When a carbon dopant on a nitrogen site (C_N) (next to 4 Hf, 1 Mo and 1 Ti) in Hf2MoN2Ti (space group Amm2) (1 in 8) is calculated with DFT (r2SCAN), the near-Fermi-level density of states (DOS, window half-width ≈ 0.4 eV) is 0.493 states/eV per atom. When a tantalum dopant on a titanium site (Ta_Ti) in B11 CuTi (1 in 16) is calculated with DFT (LDA) (remark: doubtful: it includes the strain energy of another functional's geometry), the ΔE_sub is 0.33 eV. When MnFe3Co (space group Imm2) is calculated with HSEsol, the near-Fermi-level density of states (DOS, window half-width ≈ 0.2 eV) is 0.357 states/eV per atom and the spin polarization ratio near the Fermi energy is -45.46 %. We ran DFT (r2SCAN) on a hafnium dopant on an indium site (Hf_In) (site 2 of 2) in monoclinic indium orthovanadate (space group C2/m) (1 in 4) and found that its a is 10.29 Å, its b-axis lattice constant is 9.441 Å, its c-axis length is 7.064 Å, its average distance from the impurity site to the 6 nearest atoms is 2.098 Å and its change in cell volume per atom is -0.275 %. When a neutral Cd vacancy (next to 3 O and 1 S) in Cd2OS (space group P3m1) (36-atom cell) is calculated with DFT (LDA), the largest local spin magnetic moment μ_spin is 0.000 μ_B. We ran optB88-vdW on Pb substituting for Sn (site 6 of 7) in Sn7GeSi6 (space group R3m) (1 in 21) and found that its near-Fermi-level density of states (DOS, window half-width ≈ 0.4 eV) is 0.146 states/eV per atom. When a (110)-oriented Pb5SSe2Te2 surface (space group I4mm) (8.8 Å film) is calculated with hybrid DFT (HSE06), the surface energy is 0.18 J/m². When a (110)-oriented Al3CoNi3Pt surface (space group P4mm) (10.0 Å film) is calculated with hybrid DFT (HSE06), the near-Fermi-level density of states (DOS, window half-width ≈ 0.2 eV) is 0.334 states/eV per atom. When a (10-10) thin film of Cr2W (about 8 Å thick, with Mo for the outermost Cr) is calculated with DFT (r2SCAN), the E_vac − EF is 4.43 eV. When Ga substituting for Zn (site 1 of 3) in Hg2Zn3Se5 (space group Cm) (1 in 9) is calculated with PET-OMat-S (machine-learned potential), the ΔE_sub is 0.58 eV. We ran hybrid DFT (HSE06) on a tin dopant on a tantalum site (Sn_Ta) in beta-trilithium tantalate (1 in 4) and found that its theoretical maximum bandgap in the neighbourhood of the Fermi energy is 4.685 eV, its theoretical energy gap between occupied and unoccupied states is 0.633 eV, its M_tot per cell is 1 μ_B and its largest local spin magnetic moment μ_spin is 0.473 μ_B. In experiments on undoped Li3TaO4 (C2/c), the smallest direct gap is 4.85 eV (diffuse reflectance). We ran hybrid DFT (HSE06) on Ag2Pt (space group P-3m1) and found that its theoretical VBM–CBM gap is 0.00 eV. We ran hybrid DFT (HSE06) on AlGaP3Sc (space group C222) and found that its theoretical VBM–CBM gap is 2.27 eV. When a (010) thin film of GaIrLaY (about 10 Å thick (on the ordered crystal's own axes), with Sn for the outermost Ga) is calculated with DFT (r2SCAN), the theoretical VBM–CBM gap is 0.00 eV. When Li substituting for Cd in BaPt2Cd4 (space group P42/mnm) (1 in 16) is calculated with r2SCAN+D3(BJ), the ΔE_sub is -0.08 eV. When FeRhSe2 (space group P-4m2) is calculated with rev-vdW-DF2, the near-Fermi-level density of states (DOS, window half-width ≈ 0.2 eV) is 0.440 states/eV per atom and the mean Fermi velocity ⟨vF⟩ is 4.018 10⁵ m/s. We ran DFT (PBEsol) on IrMnNbRu (space group F-43m) and found that its near-Fermi-level density of states (DOS, window half-width ≈ 0.2 eV) is 0.409 states/eV per atom, its mean Fermi velocity ⟨vF⟩ is 4.041 10⁵ m/s, its spin polarization ratio near the Fermi energy is 29.31 %, its G_VRH is 95.17 GPa, its aggregate Young's modulus Y (VRH) is 252.8 GPa and its elastic modulus C11 is 323.4 GPa. When the (001) surface of Ir2Rh (space group Immm) (4.0 Å film) is calculated with HISS, the near-Fermi-level density of states (DOS, window half-width ≈ 0.2 eV) is 0.969 states/eV per atom. When a lead dopant on a tin site (Pb_Sn) in As4Ge2Sn (space group P-42m) (1 in 4) is calculated with PET-OMAD-S (machine-learned potential), the ΔE_sub is 0.61 eV. When an ultrathin sheet of AgHS (space group Aem2) (2 layers) is calculated with HSE06+D3, the cleavage energy is 0.36 J/m². We ran DFT (PBEsol) on a neutral hafnium vacancy (V_Hf) (8-fold site) in Hf3InRh4 (space group R-3m) (32-atom cell) and found that its near-Fermi-level density of states (DOS, window half-width ≈ 0.4 eV) is 0.686 states/eV per atom. When Fe4NbP4Zr3 (space group Pm) is calculated with hybrid DFT (HSE06), the near-Fermi-level density of states (DOS, window half-width ≈ 0.4 eV) is 0.323 states/eV per atom and the mixing energy relative to ZrFeP and NbFeP in the Pnma structure is -1.576 meV/atom. When HfN7Zr6 (space group C2/m) is calculated with BEEF-vdW, the near-Fermi-level density of states (DOS, window half-width ≈ 0.4 eV) is 0.323 states/eV per atom. We ran EAM (force field) on Fe5Pd4Pt (space group P4/mmm) and found that its compression modulus is 181 GPa.